orthorhombic In6Al6SbAs11 in P2221 by r2SCAN+rVV10 => shear elastic modulus 34 GPa, Young's modulus 88 GPa
C54 TiGe2 in Fddd, (001) surface by GGA-PBEsol => surface energy γ 1.75 J/m^2
tetragonal TaW2Al(001) surface in P4/nmm by r²SCAN => workfunction 3.22 eV
cubic ZnIn2Se4 in Fd-3m by a fit to the RPA's screening (on r2SCAN's bands) => inverse screening length 1.23 Å⁻¹
trigonal KSr3Cu3Si5 in P3m1 by r2SCAN+rVV10 (remark: the magnetic order is undecided) => magnetic moment 0.06 μ_B/atom
VWC2 in P63/mmc by r²SCAN => magnetic moment 0.00 μ_B/atom
cubic La3Pt3Bi4(110) surface in I-43d by r2SCAN+rVV10 => workfunction 3.90 eV
monoclinic Cd4Ta2O9 in P21/c by r²SCAN => average volume per atom 12.4 Å³ per atom
Mg4CdO5 in C2/m by r²SCAN => calculated lowest direct bandgap 3.99 eV
cubic SrTh3CN3 in Pm-3m by HSEsol => ρ 9.91 g cm⁻³, E_hull (compound itself excluded from the hull) 117 meV/atom
Zn4Se3Cl2 in Pmn21 by HSE06 => calculated band gap Eg 2.76 eV
monoclinic Al2GeO5 in C2/c by r²SCAN => calculated derivative of the energy gap with respect to ln V -11.44 eV, bandgap shift per unit pressure 48.8 meV per GPa, calculated derivative of the smallest direct bandgap with respect to ln V -11.38 eV
α-Ti in P63/mmc by r²SCAN => average volume per atom 17.3 Å³ per atom; vs experiment: volume = 17.66 Å³/atom (diffraction)
monoclinic Ti2S3(10-1) surface in C2/m by r²SCAN => r2SCAN-calculated adsorption energy E_ads for OH -0.64 eV, chlorine adsorption energy calculated with the r²SCAN functional -0.93 eV, difference in adsorption energy (Cl minus OH) at the r2SCAN level -0.29 eV
cubic Lu15Co16Ni17 in F-43m by r²SCAN => shear elastic modulus 40 GPa, Young's modulus 109 GPa
cubic UZrC2 in Fd-3m by r²SCAN => magnetic moment 0.04 μ_B/atom
trigonal CsLi3Ba4As3(0001) surface in P3m1 by r2SCAN+rVV10 => surface energy γ 0.15 J/m^2
orthorhombic BaIn2Te4 in Cccm, carriers: holes by HSE06 with spin-orbit coupling where it matters, averaged at 300 K, over all directions => ⟨mh*⟩ (HSE06) 0.44 mₑ
tetragonal ZrPt12(101) surface in I4/mmm by r²SCAN => surface energy γ 1.11 J/m^2
Hf3In2C2 in P-3m1 by GGA-PBEsol => formation energy -0.72 eV per atom
monoclinic Na11CuC12O12N12 in C2 by r²SCAN => stabilisation energy of the self-trapped hole relative to the delocalised hole 1.16 eV, depth of the hole polaron level 2.17 eV
tetragonal Lu2InSi2 in P4/mbm, compare: mixture by LDA against the same mixture => ΔE_LDA vs. competing-phase mixture 23 meV/atom
orthorhombic Mn4Sn3(100) surface in Pnma by r²SCAN => surface energy γ 1.03 J/m^2
ZrAg2Al5 in P4mm by r²SCAN => formation energy -0.25 eV per atom